Computed values

compound & symmetry & case & theory & result & observed \\
\hline
ScZr4TiGe4 & P4/m & - & DFT-r2SCAN & unit-cell edge length a 7.075 Å; lattice parameter c 3.799 Å; crystallographic density D$_x$ 6.534 g/cm³; average nearest-neighbor distance 2.709 Å & - \\
C14H14B2N2O12Pt & P-1 & at 1.5 GPa & r2SCAN+D3(BJ) & unit-cell edge length a 3.436 Å; b 10.10 Å; lattice parameter c 12.13 Å; crystallographic density D$_x$ 2.540 g/cm³; average nearest-neighbor distance 1.150 Å; minimum first-shell distance around C 1.078 Å & - \\
ordered GaTe$_{0.625}$Se$_{0.375}$ & Pm & Pm ordering, 36% unlike pairs & HSE06+D3 & unit-cell edge length a 6.851 Å; b 3.963 Å; lattice parameter c 16.90 Å; crystallographic density D$_x$ 5.184 g/cm³; average nearest-neighbor distance 2.516 Å; conventional-cell β 89.94 ° & - \\
C$_2$H$_6$N$_4$Se$_2$ & P2$_1$/c & under biaxial strain of +0.5% in the (001) plane & r2SCAN+D3(BJ) & unit-cell edge length a 6.281 Å; b 4.739 Å; lattice parameter c 11.89 Å; crystallographic density D$_x$ 2.553 g/cm³; average nearest-neighbor distance 1.184 Å; minimum first-shell distance around C 1.313 Å & - \\
Si$_2$CGe & Cm & under biaxial strain of -0.75% in the (001) plane & DFT-r2SCAN & unit-cell edge length a 12.86 Å; b 3.427 Å; lattice parameter c 8.482 Å; crystallographic density D$_x$ 3.904 g/cm³; average nearest-neighbor distance 2.055 Å; minimum first-shell distance around Si 1.873 Å & - \\
Cu2HfTe3 & C2/m & -2.4% uniaxial strain along [100] & DFT-HSE06 & unit-cell edge length a 19.89 Å; b 4.108 Å; lattice parameter c 7.319 Å; crystallographic density D$_x$ 7.702 g/cm³; average nearest-neighbor distance 2.622 Å; minimum first-shell distance around Te 2.594 Å & Cu2HfTe3 (C2/m): a = 20.188, b = 4.054, c = 7.216 Å (crystal structure determination, on the paper's own axes) \\
ScCo3B2 & P6/mmm & - & DFT-PBEsol & unit-cell edge length a 4.825 Å; lattice parameter c 2.953 Å; crystallographic density D$_x$ 6.789 g/cm³; average nearest-neighbor distance 2.156 Å & a = 4.889 Å (298 K) \\
Ga$_2$In$_4$N$_3$As$_3$ & P3m1 & - & DFT-r2SCAN & unit-cell edge length a 3.794 Å; lattice parameter c 19.17 Å; crystallographic density D$_x$ 6.014 g/cm³; average nearest-neighbor distance 2.262 Å & - \\
CuAg & P4/mmm & uniaxially strained by -1.5% along [110] & DFT-r2SCAN & unit-cell edge length a 2.763 Å; lattice parameter c 3.772 Å; crystallographic density D$_x$ 9.885 g/cm³; average nearest-neighbor distance 2.700 Å; minimum first-shell distance around Ag 2.700 Å; longest Ag bond length in the first coordination shell 2.763 Å & unstrained CuAg (amorphous): density = 9.75 g/cm³ (metallic glass) \\
RuMo$_3$CN & Imm2 & uniaxially strained by -0.5% along [100] & DFT-r2SCAN & unit-cell edge length a 4.145 Å; b 4.185 Å; lattice parameter c 8.298 Å; crystallographic density D$_x$ 9.573 g/cm³; average nearest-neighbor distance 2.089 Å; minimum first-shell distance around Ru 2.089 Å & - \\
NiPS$_3$ & C2/m & uniaxially strained by +3% along [100] & r2SCAN+rVV10 & unit-cell edge length a 5.973 Å; b 9.977 Å; lattice parameter c 6.623 Å; crystallographic density D$_x$ 3.284 g/cm³; average nearest-neighbor distance 2.116 Å; minimum first-shell distance around Ni 2.439 Å & NiPS3 (C2/m): a = 5.812 Å (on the paper's own axes) \\
Ga$_2$Rh$_4$CrAl & P4/mmm & - & DFT-PBEsol & unit-cell edge length a 4.220 Å; lattice parameter c 5.974 Å; crystallographic density D$_x$ 9.832 g/cm³; average nearest-neighbor distance 2.580 Å; minimum first-shell distance around Al 2.574 Å; longest Al bond length in the first coordination shell 2.574 Å & - \\